First-principles data

Calculations on tetragonal Ta2NbSi2 (space group P4/mbm) with r²SCAN+rVV10 yield an electronic density of states near the Fermi level (within about 0.2 eV) of 0.565 states/eV per atom. With r2SCAN, we obtain for CoNi3Cu4 (space group R3m) a magnetization M of 0.43 μB/atom. Calculations on S_Se (3-fold site) in a sheet of SbSe2 (1/48 substitution) with r2SCAN yield a CBM depth below vacuum of 3.93 eV. With r²SCAN+rVV10, we obtain for Cu_Rh in A15 Cr3Rh (1/8 substitution) an electronic density of states near the Fermi level (within about 0.4 eV) of 1.275 states/eV per atom. Calculations on cubic ordered PuAs0.75P0.25 (space group Pm-3m) with r2SCAN yield a volume per atom of 25.3 Å^3/atom. With r2SCAN, we obtain for cubic SrPdP(001) surface (space group P213) (thickness t = 6.4 Å) an E_vac − EF of 3.74 eV. With HSE06, we obtain for monoclinic ordered In0.8Ga0.2As0.6Sb0.4(010) surface (space group Cm) (thickness t = 8.7 Å) a theoretical minimum direct band gap of 1.429 eV. With r²SCAN+D3(BJ)-ATM, we obtain for P_Te (site 1 of 3) in triclinic ordered MoSe1.25Te0.75 (space group P1) (1/6 substitution) a substitution energy E_sub of 0.55 eV. With PBEsol, we obtain for a neutral Ca vacancy in CaAg2 (space group Imma) (24-atom cell) an electronic density of states near the Fermi level (within about 0.4 eV) of 0.370 states/eV per atom. Calculations on Co substituting for Pd (14-fold site) in MgYPd5P2 (space group P4/mmm) (1 in 20) with r²SCAN+rVV10 yield a substitution energy E_sub of 1.53 eV. With r²SCAN+SOC, we obtain for Cu_Pd (site 2 of 3) in orthorhombic Y2Pd4GaSn3 (space group C222) (1/12 substitution) (remark: doubtful: it includes the strain energy of another functional's geometry) a substitution energy E_sub of 0.83 eV. With PBEsol, we obtain for the (100) surface of BaBiS2F (space group P4/nmm) (4.2 Å film) a valence band maximum below the vacuum level of 5.70 eV. With r2SCAN, we obtain for orthorhombic Ni5Pd3Cu4Sn4 (space group Pmmm) a theoretical density of 10.01 g/cm^3, an avg. NN distance rNN of 2.662 Å, a lattice parameter along the a axis of 3.776 Å, a b lattice parameter of 7.639 Å, a c lattice constant of 7.719 Å and a mean interatomic distance between palladium and its 12 nearest neighbouring atoms of 2.710 Å. Calculations on the (100) surface of Sn4PSe3 (space group I4/mmm) (5.8 Å film) with PBEsol (remark: doubtful) yield an electronic density of states near the Fermi level (within about 0.2 eV) of 0.384 states/eV per atom. Calculations on tetragonal Pd5Ni(110) surface (space group P4/mmm) (thickness t = 3.8 Å) with BEEF-vdW yield an E_vac − EF of 5.28 eV. Calculations on monoclinic Pd2Au2Ag3(110) surface (space group C2/m) (thickness t = 7.3 Å) with HSE06 yield an electronic density of states near the Fermi level (within about 0.2 eV) of 0.278 states/eV per atom. Calculations on InGa3AsSb3 (space group R3m) with PET-OMat-S (machine-learned potential) yield a C44 of 21.90 GPa, a νH of 0.266, a Vickers hardness (empirical model) of 3.620 GPa, a longitudinal wave velocity of the polycrystalline aggregate of 3.774 km/s, a transverse elastic wave velocity in the polycrystal of 2.132 km/s and a Debye temperature (elastic) of 227.0 K. With HSE12s, we obtain for Nb_Cu in wurtzite-stannite MgCu2SiS4 (1/8 substitution) a theoretical widest band gap in the vicinity of the Fermi level of 1.207 eV, a theoretical HOMO-LUMO energy gap ΔEHL of 1.207 eV, a total spin magnetic moment of the cell of 4 μB and a maximum spin magnetic moment on a single atom of 2.057 μB. In experiments on undoped MgCu2SiS4 (Pmn21), the band gap is 3.2 eV (powder, UV/Vis/NIR diffuse reflectance). Calculations on tetragonal Ag3Cu7 (space group P4mm) with BEEF-vdW yield a theoretical bandgap of 0.00 eV. With DD-r²SCANH, we obtain for Se_N in cubic CuBC4N4 (space group P-43m) (with 12.5% selenium) a total spin magnetic moment of the cell of 1 μB and a maximum spin magnetic moment on a single atom of 0.449 μB. Calculations on neutral v_Ba (next to 8 Ba, 3 Ga and 4 Ge) in orthorhombic Ba4Ga3Ge (space group Pmm2) (32-atom supercell) with PBEsol yield an electronic density of states near the Fermi level (within about 0.4 eV) of 0.886 states/eV per atom. With SevenNet-l3i5 (machine-learned potential), we obtain for hexagonal Nb3V3GeSi2 (space group P-62m) a VRH shear modulus G of 73.92 GPa, a Young's modulus (Voigt–Reuss–Hill average) of 194.9 GPa, a C11 of 278.6 GPa, a C12 of 141.8 GPa, a C13 of 143.1 GPa and a C33 of 211.3 GPa. With BLYP, we obtain for V substituting for Mo in IrMoO5 (space group Amm2) (1 in 4) (remark: doubtful: the average over energy may be far from the value at the Fermi level itself, and can even change the other way) an electronic density of states near the Fermi level (within about 0.4 eV) of 0.284 states/eV per atom. With N12, we obtain for Cd_In (site 4 of 5) in monoclinic In5AlAs3Sb3 (space group Pm) (1/10 substitution) a theoretical HOMO-LUMO energy gap ΔEHL of 0.000 eV. With r2SCAN, we obtain for a neutral Pd vacancy (site 1 of 4) in Pt2Pd8Sn (space group P-1) (33-atom cell, from the pure elements) a ΔEf of 1.11 eV. Calculations on Ga_Ge in monoclinic K3GeSe3 (space group C2/m) (1/4 substitution) with PBEsol yield a substitution energy E_sub of 0.24 eV. Calculations on Sn substituting for Sb (site 3 of 4) in In5GaSb6 (space group Pmm2) (1 in 12) with HSE06 yield a theoretical HOMO-LUMO energy gap ΔEHL of 0.000 eV. Calculations on Ta substituting for Ti (14-fold site) in Ti6Ga2C (space group P-62m) (1 in 18) with r²SCAN+D3(BJ)+SOC (remark: doubtful: it includes the strain energy of another functional's geometry) yield a substitution energy E_sub of 0.31 eV. Calculations on trigonal MgCd2SSe2(11-20) surface (space group P3m1) (thickness t = 9.7 Å) with LDA (remark: doubtful: it includes the strain energy of another functional's geometry) yield a surface energy of 0.80 J/m2. With rVV10, we obtain for trigonal HfP2O6F2 (space group P-3m1) an enthalpy of formation of -2.82 eV/atom. With PET-OMat-S+D3(BJ) (machine-learned potential), we obtain for I_Te (site 5 of 5) in trigonal Be3Zn3SeTe5 (space group P3m1) (1/15 substitution) a substitution energy E_sub of 0.52 eV. Calculations on Al4GaNP4 (space group Imm2) with GFN1-xTB (tight binding) yield a VRH shear modulus G of 38.14 GPa, a Young's modulus (Voigt–Reuss–Hill average) of 97.15 GPa, an ω_max(Γ) of the simulation cell of 484.6 cm⁻¹, an energy relative to the composition-weighted average of Ga5NP4 and Al5NP4 in their Imm2 forms of -18.09 meV per atom, a νH of 0.273 and a Vickers hardness (empirical model) of 5.760 GPa.